RbV8O16 [P-1]
functional: PBE+U
lattice constant a: 6.116 Å
lattice constant b: 7.227 Å
lattice constant c: 7.268 Å

Ta$_{2}$NiS$_{5}$ [No. 63]
functional: PBE+D3(BJ)
lattice constant a: 3.365 Å
lattice constant b: 11.99 Å
lattice constant c: 15.01 Å
density: 6.370 g/cm³
mean distance to the nearest neighbour: 2.338 Å
shortest distance from S to its first shell of neighbours: 2.209 Å
lab value: a = 3.415, b = 12.146, c = 15.097 Å (orthorhombic, earlier experimental structure determination, on the paper's own axes)